Computed values

compound & symmetry & case & functional & remark & result & expt. \\
\hline
VRe & P21/m & +4.5% shear strain between [010] and [100] & PET-OMat-S (machine-learned potential) & - & energy relative to the unstrained cell 11.41 meV/atom; shear stress 5.698 GPa & - \\
C₂H₄N₂S₂ & P2₁/c & at 4 GPa & rVV10 & doubtful & mean electron effective mass 2.04 m_e & - \\
Ta₂Pd₄Ag₃ & C2/m & - & PET-OMat-S (machine-learned potential) & - & shear modulus (Hill average) 61.00 GPa; Young's modulus (Hill average) 163.2 GPa; Poisson's ratio (Hill average) 0.337; longitudinal speed of sound in a polycrystal 4.436 km/s; transverse speed of sound in a polycrystal 2.198 km/s; elastic Debye temperature 290.1 K & - \\
beta-FeSi₂ & - & - & HSE & - & volume 12 Å³/atom & volume 12.54 Å³/atom (diffraction) \\
triclinic BiNbO₄ & - & under biaxial strain of -0.5% in the (010) plane & GGA-PBEsol & - & volume 13 Å³/atom & unstrained BiNbO4 (P-1): volume 13.55 Å³/atom (diffraction) \\
RhCo3Ni2Al6 & I4/mmm & - & MACE-MPA-0 (machine-learned potential) & - & shear modulus (Hill average) 89.16 GPa; Young's modulus (Hill average) 229.9 GPa; elastic constant C11 322.6 GPa; elastic constant C12 82.13 GPa; elastic constant C13 143.6 GPa; elastic constant C33 252.0 GPa & - \\
Hf₂Zr₂NbS₁₀ & P3m1 & under biaxial strain of +0.5% in the (0001) plane & r2SCAN+D3(BJ) & - & volume 22 Å³/atom & - \\
V₂CO & P6₃/mmc & - & HSE & - & density of states within about 0.2 eV of the Fermi level 0.333 states/eV per atom & - \\
Au2Co2TeO6 & C2/m & +3% biaxial strain in the (010) plane & r²SCAN & - & volume 14 Å³/atom & - \\
CTe₂ & P4₂/mnm & - & PBEsol+D3 & - & volume 32 Å³/atom & - \\
ZrMn₆GaPb₅ & P-6m2 & - & HISS & not the ground state & density of states within about 0.4 eV of the Fermi level 0.285 states/eV per atom; spin polarisation near the Fermi level -8.07 %; largest spin moment on one atom 4.072 μB & - \\
LaYSn₂Sb₂O₁₂ & P31m & - & TPSS & - & mean electron effective mass 0.51 m_e & - \\
CrRh4 & I4/m & -1% biaxial strain in the (001) plane & r²SCAN & - & lattice constant a 5.935 Å; lattice constant c 3.847 Å; density 11.37 g/cm³; mean distance to the nearest neighbour 2.640 Å; shortest distance from Cr to its first shell of neighbours 2.640 Å; longest distance from Cr to its first shell of neighbours 2.691 Å & - \\
CrO & P42/mmc & -1.6% biaxial strain in the (001) plane & PBEsol+SOC & - & net magnetic moment 0.0 μB/atom & - \\
Pb₂Zn₂SnSe₅ & R3m & at the lattice parameters of Pb₂Cd₂SnSe₅ & GGA-PBEsol & doubtful: the gap is so narrow that the bands may be crossed or inverted & calculated band gap 0.0 eV & - \\
β-UCdO₄ & - & uniaxially strained by +0.8% along [001] & GGA-PBEsol & without LO-TO splitting & highest zone-center phonon frequency 706 cm-1 & - \\